First-principles data

ordered SnS0.5Se1.5 (space group No. 164) (-0.5% biaxial strain in the (0001) plane) was studied in r²SCAN+D3(BJ), where its volume per atom equals 25.3 Å^3/atom.
Li2TaNbO6 (space group R-3) was studied in MACE-MPA-0 (machine-learned potential), where its volume per atom equals 11.0 Å^3/atom.
GePb (space group No. 216) was studied in PBE, where its volume per atom equals 33.7 Å^3/atom.
Within PBE, Sb2Ta3V3 (space group No. 25) is found to have a volume per atom of 17.0 Å^3/atom.
Within PBE, Mg2AlNbO6 (space group R3) (R3 order with 77% unlike pairs) is found to have a volume per atom of 10.4 Å^3/atom.
Within MACE-MPA-0 (machine-learned potential), anti-NiAs-type NNb is found to have a volume per atom of 10.9 Å^3/atom. In experiments on it, the volume is 10.55 Å³/atom (diffraction).
Within GFN1-xTB (tight binding), ordered W0.5Mo0.5Se2 (space group No. 12) is found to have a volume per atom of 19.3 Å^3/atom.
Within r²SCAN, AlB2-type NbB2 (space group P6/mmm) is found to have a volume per atom of 9.2 Å^3/atom.